## B1 lithium fluoride, +0.5% (001) biaxial strain
RPBE+D3 results
lowest optical phonon at the zone centre (negative if imaginary): 234.0 cm⁻¹
mean electronic relative permittivity: 1.992
long-wavelength refractive index (mean over directions): 1.411
birefringence (extraordinary less ordinary index): 0.000
experimental value: unstrained LiF (Fm-3m): electronic permittivity 1.92, refractive index 1.39 (visible spectrum)